Task: estimate the DFT (LDA) result for VNiP (F4̄3m) (shear strain of +3.6% between the [001] and [110] directions).
Answer: D(E) averaged from about 0.2 eV below to about 0.2 eV above EF 0.888 states/eV per atom, average vF 1.781 10⁵ m/s, spin polarisation near the Fermi level 56.28 % and largest single-site spin moment (m_max) 1.423 μB

Q: What does DFT (PBE) give for In₃Ga₂Sb₅ (R3m) (remark: doubtful)?
A: The D(E) averaged from about 0.2 eV below to about 0.2 eV above EF is 0.029 states/eV per atom.

Q: What does DFT (r2SCAN) give for SiTeBr₂ (C2/m) (remark: doubtful)?
A: The D(E) averaged from about 0.2 eV below to about 0.2 eV above EF is 0.238 states/eV per atom.

Task: estimate the DFT (r2SCAN) result for zirconium monoarsenide (ZrAs) (Fm3̄m).
Answer: D(E) averaged from about 0.2 eV below to about 0.2 eV above EF 0.477 states/eV per atom and average vF 7.673 10⁵ m/s

Q: What does GFN1-xTB (tight binding) give for GeSi₃C₄ (Cm) ((001)-plane biaxial strain: -1%)?
A: The D(E) averaged from about 0.2 eV below to about 0.2 eV above EF is 0.166 states/eV per atom, the strain energy per atom is 2.228 meV atom⁻¹ and the half-trace of the in-plane stress tensor (compression negative) is -3.029 GPa.

Q: What does DFT (LDA) give for vanadium(IV) oxide (VO₂) (Pnnm) (same cell size and shape as MnO₂)?
A: The D(E) averaged from about 0.2 eV below to about 0.2 eV above EF is 0.939 states/eV per atom and the largest single-site spin moment (m_max) is 0.001 μB.

Task: estimate the DFT (r2SCAN) result for LiTiZr₂ (Pmm2) (at p = 6 GPa).
Answer: D(E) averaged from about 0.2 eV below to about 0.2 eV above EF 1.176 states/eV per atom and average vF 2.562 10⁵ m/s

Task: estimate the DFT (PBEsol) result for Pt₂InP (Pmn2₁) (uniaxial strain ∥ [001]: -2%).
Answer: D(E) averaged from about 0.2 eV below to about 0.2 eV above EF 0.327 states/eV per atom, strain energy per atom 3.020 meV atom⁻¹ and σ (uniaxial, tension positive) -2.804 GPa

Q: What does DFT (PBE) give for fcc palladium?
A: The D(E) averaged from about 0.2 eV below to about 0.2 eV above EF is 2.243 states/eV per atom, the average vF is 2.796 10⁵ m/s, the Hill shear modulus is 43.73 GPa, the Hill-averaged Young's modulus is 120.8 GPa, the elastic constant C11 is 202.8 GPa and the elastic constant C12 is 153.6 GPa.
Experimentally, it has a shear modulus of 44 GPa (ultrasonic pulse-echo overlap), a Young's modulus of 123 GPa (polycrystal, conventional grain size), a C11 of 227.1 GPa (fcc, 298 K) and a C12 of 176.1 GPa (0 K, adiabatic).

Q: What does DFT (PBE) give for Hf₃NbN₄ (Pm3̄m)?
A: The D(E) averaged from about 0.2 eV below to about 0.2 eV above EF is 0.399 states/eV per atom.

Task: estimate the SCAN result for SrTaNb₂O₆ (Amm2).
Answer: D(E) averaged from about 0.2 eV below to about 0.2 eV above EF 0.262 states/eV per atom

Task: estimate the revPBE result for LaScAl₂N₄ (R3̄m) (remark: doubtful).
Answer: D(E) averaged from about 0.2 eV below to about 0.2 eV above EF 0.085 states/eV per atom